Sn2GeSi3N8 (space group Pm), -3% biaxial strain in the (001) plane
functional: PBEsol
electron band mass: 0.34 m_e

rock-salt InTe, at 4.5 GPa
functional: PBE
volume per atom: 28.4 Å³ per atom
expt.: InTe (Fm-3m) at ambient pressure: volume 29.22 Å³/atom (diffraction)

PbSi$_3$CGe$_3$ (space group R3m), at 1.5 GPa
functional: PBE
density of states within about 0.2 eV of the Fermi energy: 0.275 states/eV per atom

InGaSb2 (space group P3m1), on the lattice of InAlSb2
functional: PBE
elastic stiffness c44: 18.77 GPa
ν$_{VRH}$: 0.264
polycrystalline longitudinal sound velocity: 3.636 km s⁻¹
transverse wave speed c$_T$ in a polycrystalline solid: 2.060 km s⁻¹
Debye temperature (elastic): 211.5 K